Measurements on EuTiO3 (I4/mcm) find a saturation moment per atom of 1.386 μB (powder, in a saturating field, 1.3 K, saturation magnetisation above 1.4 T). We ran AM05 on europium titanium oxide (Pm-3m) (remark: in its own antiferromagnetic order) and found that its net magnetic moment μ is 0.00 μ_B/atom.